{"formula": "Al2O3", "sg": "R-3", "xc": "r²SCAN", "remark": "without LO-TO splitting", "highest-frequency Γ mode without LO–TO splitting [cm⁻¹]": 751, "experimental value": "Al2O3 (corundum, R-3c): highest zone-centre phonon 751 cm⁻¹ (ceramic, Raman backscattering)"}
{"formula": "monoclinic Cu2SiS3", "case": "ε_biax = +1.5% in the (001) plane", "xc": "GGA-PBEsol", "remark": "without LO-TO splitting", "highest-frequency Γ mode without LO–TO splitting [cm⁻¹]": 527}
{"formula": "BiSAt", "sg": "P2_1/m", "case": "+4.5% [100] uniaxial strain, lateral dimensions fixed", "xc": "rVV10", "remark": "without LO-TO splitting", "highest-frequency Γ mode without LO–TO splitting [cm⁻¹]": 230}
{"formula": "InGa5As6", "sg": "P3m1", "xc": "GFN1-xTB (tight binding)", "remark": "without LO-TO splitting", "highest-frequency Γ mode without LO–TO splitting [cm⁻¹]": 257}
{"formula": "LaH2I", "sg": "R-3m", "case": "[11-20], [1-100] shear strain component = +3%", "xc": "r2SCAN+D3(BJ)", "remark": "without LO-TO splitting", "highest-frequency Γ mode without LO–TO splitting [cm⁻¹]": 1058}
{"formula": "AlGaB2P4", "sg": "Pm", "xc": "PBE0", "remark": "without LO-TO splitting", "highest-frequency Γ mode without LO–TO splitting [cm⁻¹]": 741}
{"formula": "CaF2-type NiSi2", "case": "under biaxial strain of -2.25% in the (110) plane, other dimensions fixed", "xc": "HSE", "remark": "without LO-TO splitting", "highest-frequency Γ mode without LO–TO splitting [cm⁻¹]": 375}
{"formula": "Heusler AlCu2Ti", "xc": "HISS", "remark": "without LO-TO splitting", "highest-frequency Γ mode without LO–TO splitting [cm⁻¹]": 300}